Simulation summary

Q: What does PET-OMat-S (machine-learned potential) give for monoclinic BaCu$_{2}$As$_{2}$ in C2/m?
A: The V/N is 21.0 Å3/atom.

Task: estimate the MACE-MPA-0 (machine-learned potential) result for hexagonal Co$_{2}$Ni$_{2}$GeSi in P$\bar{6}$m2.
Answer: V/N 11.2 Å3/atom

Q: What does LDA give for TiSiO4 in Pmma?
A: The V/N is 20.1 Å3/atom.

Task: estimate the rigid-ion Morse (force field) result for tetragonal Ba$_{2}$TiSnO$_{6}$ in P4/mmm ((110) biaxial strain, ε = -0.75%).
Answer: V/N 13.3 Å3/atom

Task: estimate the PET-OMat-S (machine-learned potential) result for SbGaNAs in Pm.
Answer: V/N 20.1 Å3/atom

Q: What does PET-OMat-S (machine-learned potential) give for AgCuAs2Se2 in Pmn21?
A: The V/N is 24.1 Å3/atom.

Q: What does PBEsol give for monoclinic ordered Ga$_{0.5}$Al$_{0.5}$N in Pm ((100) biaxial strain, ε = -1.5%)?
A: The V/N is 8.7 Å3/atom.

Task: estimate the r²SCAN result for V2Nb3Ta2C7 in R3m.
Answer: V/N 10.6 Å3/atom

Q: What does PBE give for tetragonal WReO$_{6}$ in P4/mmm?
A: The V/N is 13.9 Å3/atom.

Task: estimate the rev-vdW-DF2 result for tetragonal BSb (boron antimonide) in P4/nmm.
Answer: V/N 18.2 Å3/atom

Q: What does rigid-ion Morse (force field) give for MgTiO3 in R3m?
A: The V/N is 11.4 Å3/atom.
Measurements on MgTiO3 (R-3) find a volume of 10.25 Å³/atom (diffraction).

Task: estimate the PET-MAD-S 1.6 (machine-learned potential) result for hexagonal HgS (mercury sulfide) in P6$_{3}$mc ((0001) biaxial strain, ε = +0.75%).
Answer: V/N 26.3 Å3/atom
Experimentally, unstrained HgS (F-43m) has a volume of 25.05 Å³/atom (diffraction).

Q: What does LDA give for hexagonal ordered MoSe$_{1.5}$Te$_{0.5}$ in P$\bar{6}$m2 (P3m1 configuration, 15% heteroatomic pairs)?
A: The V/N is 20.9 Å3/atom.

Q: What does PBEsol give for tetragonal ordered AlP$_{0.75}$As$_{0.25}$ in I$\bar{4}$2m ((001) biaxial strain, ε = +1%)?
A: The V/N is 21.2 Å3/atom.

Task: estimate the PBEsol result for orthorhombic InNa$_{3}$O$_{2}$ in Pmmm.
Answer: V/N 17.2 Å3/atom

Q: What does PBE give for monoclinic Zr$_{3}$TiO$_{6}$Se$_{2}$ in Pm (under 3 GPa pressure)?
A: The V/N is 14.9 Å3/atom.

Q: What does PET-OMat-S+D3(BJ) (machine-learned potential) give for trigonal TiSn$_{3}$S$_{7}$Se in P3m1?
A: The V/N is 22.1 Å3/atom.

Q: What does LDA give for cubic perovskite potassium niobate (+1.2% uniaxial deformation along [111])?
A: The V/N is 12.5 Å3/atom.
When unstrained KNbO3 (P4mm) is measured, the volume is 12.98 Å³/atom (diffraction).

Q: What does PET-OMat-S (machine-learned potential) give for rhombohedral ordered AlP$_{0.5}$As$_{0.5}$ in R3m ((0001) biaxial strain, ε = +0.5%)?
A: The V/N is 22.3 Å3/atom.

Q: What does PET-MAD-S 1.6 (machine-learned potential) give for Hf3GeO8 in Pmm2?
A: The V/N is 11.0 Å3/atom.

Task: estimate the PBE result for monoclinic Nd$_{2}$Fe$_{13}$Co$_{4}$B$_{2}$ in C2/m.
Answer: V/N 13.0 Å3/atom

Task: estimate the LDA result for monoclinic ordered Sb$_{2}$S$_{1.5}$Te$_{1.5}$ in C2/m.
Answer: V/N 27.0 Å3/atom

Q: What does rVV10 give for MoPBr in P-6m2?
A: The V/N is 19.7 Å3/atom.

Q: What does PBEsol give for trigonal Mg$_{3}$S$_{2}$Se in P3m1 (under 3 GPa pressure)?
A: The V/N is 22.6 Å3/atom.

Q: What does PBE+D3(BJ) give for Al3B5N8 in P3m1?
A: The V/N is 10.1 Å3/atom.

Q: What does WC give for trigonal IrCu$_{2}$ in P$\bar{3}$m1?
A: The V/N is 12.6 Å3/atom.

Q: What does rigid-ion Morse (force field) give for orthorhombic ordered Zr$_{0.75}$Ti$_{0.25}$O$_{2}$ in Amm2 (remark: doubtful)?
A: The V/N is 10.8 Å3/atom.

Q: What does PBE give for tetragonal Hf$_{2}$ZrTiO$_{8}$ in P$\bar{4}$2m (-0.8% uniaxial deformation along [100])?
A: The V/N is 10.9 Å3/atom.

Q: What does PET-OMat-S (machine-learned potential) give for orthorhombic InGaAlN$_{3}$ in Imm2 ((001) biaxial strain, ε = +1.2%)?
A: The V/N is 12.8 Å3/atom.

Task: estimate the CHGNet 0.3.0 (machine-learned potential) result for orthorhombic ordered Zr$_{0.25}$Ti$_{0.75}$N in Cmmm.
Answer: V/N 10.3 Å3/atom

Task: estimate the PBE+D3(BJ) result for trigonal In$_{2}$Ga$_{2}$Se$_{3}$Te in P3m1.
Answer: V/N 28.0 Å3/atom

Q: What does PBEsol give for monoclinic In$_{3}$AlN$_{3}$P in Pm?
A: The V/N is 16.1 Å3/atom.